Computed values

1. Cd2OSe (P4/nmm): HSE06 computed band gap Eg 0.52 eV
2. HfNbSnS6 (P-31c): TASK computed band gap Eg 0.00 eV
3. perovskite SrSnO3 (Pnma), [001]–[010] shear strain: +1.8%: HSE06 computed band gap Eg 3.59 eV [lab value: SrSnO3 (Pnma): optical gap = 3.88 eV (298 K, direct allowed transition, undoped, UV-visible absorption)]
4. monoclinic TaSn3S3Se5 (Pm): TASK computed band gap Eg 0.00 eV
5. C5H5FIN (P21/m): HSE06+D3 computed band gap Eg 3.05 eV
6. cubic CrIr7 (Fm-3m), +3% (111) biaxial strain: MS-PBEl computed band gap Eg 0.00 eV
7. tetragonal KCuIn2Se4 (I-42m): WC computed band gap Eg 0.00 eV
8. 1T-TiTe2 (P-3m1), -3% (11-20) biaxial strain: optB88-vdW computed band gap Eg 0.00 eV [lab value: unstrained TiTe2 (P-3m1): band gap = 0 eV (metallic, no gap)]
9. monoclinic C2H9N11O8 (C2/c): r²SCAN+D3(BJ) computed band gap Eg 3.27 eV
10. monoclinic Ge2SeTe (Cm), (001) biaxial strain, ε∥ = +3%, ε⊥ = 0: GW (G₀W₀@r²SCAN) computed band gap Eg 0.74 eV
11. BaIrO2 (Cmcm): r²SCAN computed band gap Eg 0.00 eV
12. tetragonal Pd5Cu3 (P4/mmm): r²SCAN computed band gap Eg 0.00 eV